Computed values

ordered Al0.5Ga1.5O3 (R3, No. 146), +1.6% equibiaxial strain in (10-10) / HSE06@PBE / calculated E_gap 4.80 eV; vs observed: Al0.5Ga1.5O3 (alloy, monoclinic beta, C2/m): band gap 5.15 eV (film, XPS energy loss onset)
ordered AlAs0.5Sb0.5 (R3m, No. 160), -1.6% equibiaxial strain in (0001) / PBE+D3 / volume 25.7 Å³ per atom
Sb2S3, sheet, +0.8% uniaxial strain along a shortest lattice vector / PBE / calculated E_g^dir 1.045 eV
PbFCl-type BaFBr / PBE / volume 26.1 Å³ per atom; vs observed: volume 25.20 Å³/atom (diffraction)
CsKY2Cd2N4 (I-42m), +1.6% biaxial strain in the (001) plane / PET-MAD-S 1.6 (machine-learned potential) / volume 24.5 Å³ per atom
Ga4Al2NAs5 (P3m1, No. 156) / PBEsol / D_calc 4.788 g/cm³ / average distance from each atom to its closest neighbor 2.325 angstrom / lattice parameter a 3.886 angstrom / c-axis length 19.14 angstrom / mean N-site bond distance (CN = 4) 2.205 angstrom
SnPb3S4 (Cmmm, No. 65), under 4 GPa / LDA (remark: without LO-TO splitting) / highest Γ-point phonon frequency 266 1/cm
La3AlB (Pm-3m), on the lattice of La3AlC / PBE / average distance from each atom to its closest neighbor 2.817 angstrom / mean B-site bond distance (CN = 6) 2.601 angstrom
CdZnTe2 (P-4m2) / PBE+D4+SOC / harmonic mean of the directional hole effective masses 0.121 m_e
WMoO6 (Fm-3m) / HSE06@PBE (remark: doubtful: the smearing may have much effect on the result) / calculated E_gap 1.80 eV
Al2Ge2O5 (P-3m1), on the lattice of Sc2Ge2O5 / r2SCAN / harmonic mean of the directional hole effective masses 1.168 m_e
Sn2Ge3C3 (Pm, No. 6) / PBE / ΔE_f 0.71 eV per atom